Simulation summary

We ran r2SCAN meta-GGA on CoSi (C2/m) and found that its bulk modulus B is 201 GPa. Experiment gives CoSi (P213) a bulk modulus of 207 GPa.
When Sr2PtAuZn2Si4 (C222) is calculated with PET-OMat-S (machine-learned potential), the bulk modulus B is 81 GPa.
When NbVPd8 (Cmmm) is calculated with GGA-PBEsol, the bulk modulus B is 206 GPa.
When Li6PO5I (F-43m) is calculated with GGA-PBEsol, the bulk modulus B is 59 GPa.
When YMoGa (P4/nmm) is calculated with HSE06 hybrid DFT, the bulk modulus B is 108 GPa.
We ran PET-OMat-S (machine-learned potential) on CsNaZn2P2 (P4mm) and found that its bulk modulus B is 28 GPa.
When Ba2AuO3 (Immm) is calculated with HSE06 hybrid DFT, the bulk modulus B is 83 GPa.
We ran GGA-PBEsol on HfAsP (P4/nmm) and found that its bulk modulus B is 132 GPa.
We ran GGA-PBEsol on Nb6Mo5W (Imm2) and found that its bulk modulus B is 235 GPa.
When ordered AlP0.8As0.2 (Imm2) is calculated with PET-MAD-S 1.6 (machine-learned potential), the bulk modulus B is 77 GPa.
When Zr5Ni3 (P4/mmm) is calculated with PET-OMat-S (machine-learned potential), the bulk modulus B is 113 GPa.
When AuPt2Zn (I-4m2) is calculated with GGA-PBEsol, the bulk modulus B is 211 GPa.
When TaNi2Si2 (I4/mmm) is calculated with HSE06 hybrid DFT, the bulk modulus B is 220 GPa.
We ran GGA-PBEsol on TaCoRh2 (P4/mmm) and found that its bulk modulus B is 285 GPa.
When CdHg4Se3Te2 (Imm2) is calculated with GGA-PBEsol, the bulk modulus B is 47 GPa.
We ran GGA-PBEsol on In2GaAlAsSb3 (Cm) and found that its bulk modulus B is 50 GPa.